At the PBEsol+D3(BJ) level, InGaO$_{3}$ II (remark: doubtful: it includes the strain energy of another functional's geometry) shows an E$_{f}$ of -1.88 eV atom⁻¹.
According to r2SCAN+rVV10, V2Cu3Pd3 (space group Fmmm) has an E$_{f}$ of -0.07 eV atom⁻¹.
At the revTPSS level, hexagonal NbMoSeTe$_{3}$ (space group P$\bar{6}$m2) (remark: doubtful: it includes the strain energy of another functional's geometry) shows an E$_{f}$ of -0.49 eV atom⁻¹.
According to DFT-LDA, K2InBiI6 (space group R3) (remark: doubtful: it includes the strain energy of another functional's geometry) has an E$_{f}$ of -1.12 eV atom⁻¹.
According to r2SCAN meta-GGA, orthorhombic ordered In$_{0.5}$Ga$_{0.5}$B$_{2}$ (space group Immm) has an E$_{f}$ of 0.50 eV atom⁻¹.
According to r2SCAN meta-GGA, monoclinic ordered Sn$_{0.75}$Si$_{0.75}$Ge$_{0.5}$C (space group Cm) has an E$_{f}$ of 0.51 eV atom⁻¹.
At the HSE06 hybrid DFT level, hexagonal SrO (space group P6$_{3}$/mmc) shows an E$_{f}$ of -2.73 eV atom⁻¹. As measured, SrO (Fm-3m) has a formation enthalpy of -592 kJ/mol (298 K, Kubaschewski thermochemical tables).
At the DFT (PBEsol) level, tetragonal TaCu$_{2}$ (space group I4/mmm) shows an E$_{f}$ of 0.09 eV atom⁻¹.
At the r2SCAN meta-GGA level, orthorhombic SrV$_{2}$O$_{5}$ (space group Pmmn) shows an E$_{f}$ of -2.92 eV atom⁻¹.
According to r2SCAN meta-GGA, tetragonal Cs$_{2}$SnH$_{5}$F (space group I4mm) has an E$_{f}$ of -0.61 eV atom⁻¹.
At the MACE-MPA-0 (machine-learned potential) level, rhombohedral LiIr$_{2}$AuO$_{6}$ (space group R3) shows an E$_{f}$ of -0.75 eV atom⁻¹.
At the DFT (PBEsol) level, PbSbAsO6 (space group P312) shows an E$_{f}$ of -1.44 eV atom⁻¹.